Computed values

When In1 N3 Sc2 in C2/m is calculated with LDA, the calculated smallest valence-to-conduction band gap at the same k-point is 0.958 eV.
When Ge2 N4 Si1 in P2_1/m is calculated with PBE+D3(BJ), the calculated largest energy gap near the Fermi level is 2.961 eV and the calculated highest occupied to lowest unoccupied eigenvalue gap is 2.961 eV.
When a (001)-oriented Ge1 Si3 surface in Cmcm (5.9-Å-thick slab passivated with hydrogen) is calculated with PBEsol, the E_vac − E_VBM is 4.79 eV.
We ran r2SCAN on a bismuth substitutional on germanium (next to 4 Ge) in Ge2 Si1 in I-4m2 (sublattice concentration 1/20) and found that its substitution energy is 1.58 eV.
When a neutral tungsten vacancy defect in S4 Ta1 W1 in P-6m2 (supercell size: 24 atoms) is calculated with LDA, the density of states within about 0.4 eV of the Fermi energy is 0.649 states/eV per atom.
When Hf1 O4 W1 in Pmmm is calculated with PBE, the average volume per atom is 12.2 A^3/atom.
Experimentally, Mn1 Rh1 (tetragonal CuAu (L1_0) type, P4/mmm) has an ordered moment of 2.3 μB (for Mn, 77 K, neutron diffraction). When Mn1 Rh1 in Pm-3m is calculated with r2SCAN+rVV10, the density of states within about 0.2 eV of the Fermi energy is 0.816 states/eV per atom, the spin polarization near the Fermi level is 72.27 % and the highest spin magnetic moment among all atomic sites is 3.661 μB.
When an iodine substitutional on selenium (site 1 of 3) in a sheet of As2 Se3 (dopant: I, 16.7%) is calculated with PBE (remark: doubtful), the total spin magnetic moment of the cell is 0.333 μB and the highest spin magnetic moment among all atomic sites is 0.105 μB.
When a mercury substitutional on gallium (site 3 of 5) in Al1 As2 Ga5 P4 in P3m1 (sublattice concentration 1/15) is calculated with LDA, the calculated highest occupied to lowest unoccupied eigenvalue gap is 0.000 eV.
We ran PBEsol on a neutral N vacancy (next to 6 Hf) in Hf2ZrCN2 in P3m1 (24-atom cell) and found that its density of states within about 0.4 eV of the Fermi energy is 0.280 states/eV per atom.
We ran PBEsol on a (010)-oriented Pd5 Pt1 Si3 surface in Amm2 (16.7 Å thick film) and found that its surface energy γ is 1.73 J/m^2.
As measured, SnSe (Pnma) has a = 11.516, b = 4.151, c = 4.446 Å (295 K, powder XRD, on the paper's own axes) and a density of 6.18 g/cm³ (orthorhombic). When α-SnSe in Pnma is calculated with rev-vdW-DF2, the a is 11.72 Å, the unit-cell parameter b is 4.204 Å, the c-axis lattice parameter is 4.453 Å, the theoretical density is 5.982 g/cc, the mean NN distance is 2.776 Å and the mean interlayer spacing ⟨d⟩ is 5.862 Å.